{"compound": "14H-PbI2", "space_group": "P3m1", "method": "r2SCAN+rVV10", "formation enthalpy [eV per atom]": -1.0, "measured": "PbI2 (P-3m1): formation enthalpy = -175 kJ/mol"}